Tm2AlSi2 (Immm): calculated and measured properties

Volume: lab: 19.32 Å³/atom (diffraction) | calculated: DFT-r2SCAN 19.4 Å³/atom; DFT-PBE 19.65 Å³/atom